Simulation summary

YBiO4 in P2/c, (111) surface, ending in half a plane of O over O, half a plane of O and O, from the bulk band edges | HSE06 | E_vac − E_VBM 8.0 eV
quadruple perovskite CaCu₃Mn₄O₁₂, (310)-oriented surface, terminated by O over CuMn₂ (out of Cu₂Mn₂) and O, from the bulk band edges | r2SCAN | E_vac − E_VBM 5.2 eV
2H-vanadium(IV) sulfide in P6₃/mmc, (0001)-oriented surface, terminated by S over V, from the bulk band edges | HSE06 | E_vac − E_VBM 6.5 eV
Ag₂AsPSe₄ in P1, (1-10)-oriented surface, terminated by Se over P, Se and Ag, from the bulk band edges | HSE06 | E_vac − E_VBM 6.7 eV
rhombohedral cesium trichlorogermanate in R3m, (10-10)-oriented surface, terminated by Cl over CsGe, from the bulk band edges | HSE06 | E_vac − E_VBM 5.4 eV
AgAlTeS in I212121, (101) surface, ending in Te over Al, from the bulk band edges | r²SCAN+rVV10 | E_vac − E_VBM 5.6 eV
Mg₅Ni₃O₈ in R-3m, (01-12)-oriented surface, terminated by Mg₃NiO₄ over Mg₂Ni₂O₄, from the bulk band edges | HSE06 | E_vac − E_VBM 5.6 eV
perovskite lanthanum lutetium oxide, (010)-oriented surface, terminated by a half layer of LaO over O, from the bulk band edges | r2SCAN | E_vac − E_VBM 4.0 eV
ScNbCo2Bi2 in Pmn21, (001) surface, ending in half a plane of Co over Co and NbBi, from the bulk band edges | r2SCAN | E_vac − E_VBM 3.8 eV
ReO2F3 in P21/c, (10-4) surface, ending in O0.5F0.5 (out of ReO2F2) over Re0.5O0.5F0.5 (out of ReO2F2), half a plane of F, half a plane of F, Re0.5O1.5F1.5 (out of ReO2F2), ReO1.5F1.5 (out of ReO2F2) and F, from the bulk band edges | HSE06 | E_vac − E_VBM 10.4 eV
Sr3Ti2VO9 in C2/m, (110) surface, ending in half a plane of O over SrVO, from the bulk band edges | HSE06 | E_vac − E_VBM 6.4 eV
InS in R3m, (0001) surface, ending in S over In, from the bulk band edges | r²SCAN+rVV10 | E_vac − E_VBM 6.0 eV
double perovskite Ba₂CaTeO₆, (110)-oriented surface, terminated by 2 O over Ba₂CaTeO₂, from the bulk band edges | r2SCAN | E_vac − E_VBM 6.0 eV
MgIrF₆ in R-3, (0001)-oriented surface, terminated by a half layer of Mg over 3 F, from the bulk band edges | r2SCAN | E_vac − E_VBM 8.0 eV
K₃OCl in Pnma, (010)-oriented surface, terminated by K over O, from the bulk band edges | r²SCAN+rVV10 | E_vac − E_VBM 2.5 eV
tetragonal barium metatitanate, (110)-oriented surface, terminated by a half layer of O over BaTiO, from the bulk band edges | HSE06 | E_vac − E_VBM 6.7 eV
LaAuSe2 in Pbcm, (100) surface, ending in half a plane of Au over Se, from the bulk band edges | HSE06 | E_vac − E_VBM 5.7 eV
orthorhombic calcium titanium trioxide in Pnma, (010)-oriented surface, terminated by O over Ti, from the bulk band edges | r2SCAN | E_vac − E_VBM 7.0 eV
IrSb₂ in P2₁/c, (100)-oriented surface, terminated by Sb over Ir, from the bulk band edges | r2SCAN | E_vac − E_VBM 4.8 eV
WMoS4 in P-6m2, (0001) surface, ending in S over W, from the bulk band edges | r²SCAN+rVV10 | E_vac − E_VBM 5.4 eV
SbAs₃Te₆ in P2₁/m, (10-3)-oriented surface, terminated by Te over AsTe, Sb, a half layer of Te and 2 Te, from the bulk band edges | HSE06 | E_vac − E_VBM 4.9 eV
KTb2CuS4 in Cmcm, (001) surface, ending in S over Tb, from the bulk band edges | HSE06 (remark: 4f levels left out) | E_vac − E_VBM 5.7 eV
C₁₄H₁₄Cl₂N₄Zn in P2₁, (10-1)-oriented surface, terminated by H over H, from the bulk band edges | HSE06 | E_vac − E_VBM 6.8 eV
K₂Cu₃(SeO₃)₄ in P-1, (01-1)-oriented surface, terminated by O over Se, from the bulk band edges | HSE06 | E_vac − E_VBM 7.1 eV
MgGa₂TeSe₃ in P1, (001)-oriented surface, terminated by a half layer of Ga over 2 Se, from the bulk band edges | r²SCAN+rVV10 | E_vac − E_VBM 6.6 eV
Ruddlesden-Popper distrontium titanate, (001)-oriented surface, terminated by O over Sr, from the bulk band edges | HSE06 | E_vac − E_VBM 4.7 eV
Hg₂ZnTe₃ in Cc, (010)-oriented surface, terminated by HgTe over HgTe, from the bulk band edges | r²SCAN+rVV10 | E_vac − E_VBM 5.1 eV
ordered CuGaSe₁.₅S₀.₅ in C2, (001)-oriented surface, terminated by Se over Ga, from the bulk band edges | HSE06 | E_vac − E_VBM 5.7 eV
Hf₂N₂S in P-3m1, (01-11)-oriented surface, terminated by N over Hf, from the bulk band edges | r2SCAN | E_vac − E_VBM 5.2 eV
orthorhombic germanium(II) sulfide in Pnma, (100)-oriented surface, terminated by Ge over S, from the bulk band edges | r²SCAN+rVV10 | E_vac − E_VBM 5.0 eV [experimental value: GeS (orthorhombic layered, Pnma): ionisation energy = 5.74 eV (XPS)]
CaN in C2/m, (31-1)-oriented surface, terminated by Ca over CaN₂, from the bulk band edges | r2SCAN | E_vac − E_VBM 2.7 eV
cobalt monogermanide in Pnma, (001)-oriented surface, terminated by Ge over Co, from the bulk band edges | r2SCAN | E_vac − E_VBM 4.7 eV